Calculated properties

Calculations on K$_{2}$O$_{4}$W (C2/m, No. 12) with HSE06 yield a computed least direct gap of 6.31 eV. With optB86b-vdW, we obtain for GeP$_{4}$Rb$_{4}$S$_{12}$ (C2/c, No. 15) a lattice constant a of 12.134 Å, a lattice constant b of 7.966 Å, a lattice constant c of 23.593 Å and a cell angle β of 100.00 degrees. Calculations on zero-dimensional perovskite Br$_{6}$Cs$_{4}$Pb with PBE+D3 (remark: the highest polar mode's) yield a TO phonon at Γ of 104 cm⁻¹. With PBEsol, we obtain for YAB (Al$_{3}$B$_{4}$O$_{12}$Y) a bulk modulus of 196 GPa. With r2SCAN+D3, we obtain for stibiocolumbite (NbO$_{4}$Sb) a formation energy of -2.32 eV per atom. With r2SCAN-L, we obtain for CuF (F-43m) a volume of 13.8 Å³ per atom. With MS2, we obtain for iridarsenite (As$_{2}$Ir) (P2$_{1}$/c, No. 14) a lattice constant a of 6.029 Å, a lattice constant b of 6.053 Å, a lattice constant c of 6.143 Å and a cell angle β of 113.11 degrees. When it is measured, a = 6.055, b = 6.072, c = 6.159 Å (powder, on the paper's own axes). With LAK, we obtain for As$_{2}$Fe$_{2}$Sr (I4/mmm, No. 139) a computed band gap of 0.00 eV. With r2SCANh, we obtain for cubic Br$_{4}$Ti a computed band gap of 3.82 eV. Calculations on orthorhombic MnO$_{3}$Tb with revPBE+D3 (remark: of the electrons alone, at long wavelengths) yield a refractive index of 2.91 and a birefringence of 0.379. With PBE+D3, we obtain for AlB2-type B$_{2}$Ta (P6/mmm, No. 191) a lattice constant a of 3.076 Å and a lattice constant c of 3.291 Å. Measurements on B2Ta (P6/mmm) find a = 3.09, c = 3.24 Å (C32). Calculations on LuMnO3 (P63cm) with SCAN yield a volume of 11.8 Å³ per atom. In the lab, it shows a volume of 11.98 Å³/atom (diffraction). Calculations on delafossite CuInO$_{2}$ (R$\bar{3}$m, No. 166) with r2SCAN+rVV10 (remark: the highest polar mode's) yield a TO phonon at Γ of 625 cm⁻¹. Calculations on α-ClCs (Pm$\bar{3}$m, No. 221) with vdW-DF3-opt2 yield a TO phonon at Γ of 104 cm⁻¹. As measured, it has a zone-centre TO phonon of 2.95 THz (infrared absorption). With PBEsol-1/2, we obtain for B1 PbTe (on the r2SCAN+rVV10 structure) a computed least direct gap of 1.87 eV. In the lab, PbTe (Fm-3m) shows a smallest direct gap of 0.32 eV (rocksalt, 300 K). With HSE06+D3, we obtain for B$_{6}$Ba (Pm$\bar{3}$m, No. 221) an elastic constant C33 of 428 GPa, an elastic constant C44 of 120 GPa and an elastic constant C66 of 120 GPa.